When ZrB6 in Pm-3m is calculated with r²SCAN, the net spin moment is 0.00 μ_B/atom.
When strontium zinc phosphide (Sr<sub>2</sub>ZnP<sub>2</sub>) in No. 59 is calculated with a calculation of effective masses (r2SCAN on HSE06's structure, without spin-orbit coupling), the average hole effective mass is 0.39 mₑ, the electron DOS mass is 0.47 mₑ, the m*<sub>e</sub> along the lightest axis is 0.13 mₑ, the m*<sub>e</sub> along the heaviest axis is 0.92 mₑ, the splitting between the lowest and next conduction bands at the conduction band minimum is 0.74 eV and the DOS effective mass m<sub>d</sub>* for holes is 0.70 mₑ.
We ran rev-vdW-DF2 on NbBr<sub>2</sub>F in No. 12 and found that its net spin moment is 0.00 μ_B/atom.
When CrSeCl in No. 216 is calculated with r2SCAN+rVV10, the largest atomic magnetic moment is 2.95 μB, the magnetic polarization J is 0.00 T and the lowest energy among non-FM spin configurations, referenced to FM is -9 meV per magnetic atom.
We ran r²SCAN on calcium copper thorium sulfide (CaCu<sub>2</sub>ThS<sub>4</sub>) in No. 164 and found that its mean atomic volume is 21.4 A^3/atom.
We ran DD-r2SCANH with spin-orbit coupling on K2ZnGeSe4 in I-4 and found that its difference between the lowest direct and fundamental band gaps (E<sub>dir</sub> − E<sub>g</sub>) in DD-r2SCANH is 0.00 eV.
When ThCBr in No. 12 is calculated with r2SCAN+rVV10, the average in-plane plasma frequency is 3.63 eV.
When MgCl<sub>2</sub> (magnesium chloride) in No. 136 is calculated with HSE, the theoretical band gap E<sub>g</sub> is 6.08 eV. When MgCl2 (R-3m) is measured, the band gap is 9.2 eV.
When CsLi<sub>2</sub>N<sub>3</sub>H<sub>6</sub> in No. 63 is calculated with r²SCAN, the mean atomic volume is 10.9 A^3/atom. Experiment gives CsLi2N3H6 (Cmcm) a volume of 11.04 Å³/atom (diffraction).
When Sr4As2O in I4/mmm is calculated with GGA-PBEsol, the density is 4.59 g cm⁻³.
We ran r2SCAN, for the best-conducting or the mean polarisation on Na<sub>2</sub>Sr<sub>2</sub>Hg intermetallic in No. 139 and found that its lowest plasmon energy ħω_p (highest-conductivity or averaged polarization) is 4.37 eV.
When Nb<sub>5</sub>SeS in No. 107 is calculated with r²SCAN, the density is 7.41 g cm⁻³, the energy above the lowest-energy combination of other phases is 26 meV/atom, the E<sub>coh</sub> per atom is 5.96 eV atom⁻¹ and the density of states at the Fermi energy is 0.65 per eV per atom.
When Li2InSn4 in P4/mbm is calculated with r²SCAN, the density is 6.15 g cm⁻³, the energy above the lowest-energy combination of other phases is 61 meV/atom, the E<sub>coh</sub> per atom is 2.82 eV atom⁻¹ and the density of states at the Fermi energy is 0.37 per eV per atom.
When lithium nitrate in R-3c is calculated with r2SCAN, of the electrons alone, at long wavelengths, the optical birefringence is 0.269 and the real part of the refractive index is 1.611. Experiment gives it a refractive index of 1.735 (at 589 nm, in the basal plane).
When W<sub>3</sub>Be<sub>2</sub> intermetallic in No. 127 is calculated with r²SCAN, the E<sub>form</sub> is -0.18 eV atom⁻¹.
When ZrTiSe2S4 in Pm is calculated with r2SCAN+rVV10, the mean atomic volume is 20.7 A^3/atom.
We ran r²SCAN on CaAl<sub>2</sub>S<sub>4</sub> (calcium thioaluminate) in No. 82 and found that its mean atomic volume is 23.1 A^3/atom.
We ran r²SCAN on Rh6BiAs4 in P-6m2 and found that its E<sub>form</sub> is -0.41 eV atom⁻¹.
When Na<sub>3</sub>AlF<sub>6</sub> (sodium hexafluoroaluminate) in No. 148 is calculated with r²SCAN, the density is 2.95 g cm⁻³ and the E<sub>coh</sub> per atom is 4.60 eV atom⁻¹. Measurements on Na3AlF6 (cryolite, P21/c) find a density of 3 g/cm³ (specific gravity, rounded).
We ran r2SCAN+rVV10 on B<sub>3</sub>PS<sub>2</sub> in No. 160 and found that its highest hole effective mass in any crystal direction is 1.40 mₑ, its vertical energy spacing from the valence band edge to the next band below is 0.38 eV, its minimum energy separation to the next conduction band for states near the CBM is 0.69 eV, its smallest separation ΔE<sub>min</sub> to the next band for near-edge hole states is 0.28 eV and its limited electron density-of-states effective mass is 2.50 mₑ.
When ZnHgGeTe<sub>4</sub> in No. 82 is calculated with r2SCAN+rVV10, the mean atomic volume is 31.2 A^3/atom.
When cesium thallium iridium bromide (Cs<sub>2</sub>TlIrBr<sub>6</sub>) in No. 164 is calculated with HSE, the theoretical band gap E<sub>g</sub> is 2.85 eV.
We ran r2SCAN+rVV10, from the Fermi surface on Ni<sub>2</sub>Ca<sub>2</sub>CN in No. 123 and found that its ⟨ħω_p⟩ is 4.94 eV.
We ran r²SCAN on Pt7Al in P4/mmm and found that its E<sub>form</sub> is -0.35 eV atom⁻¹.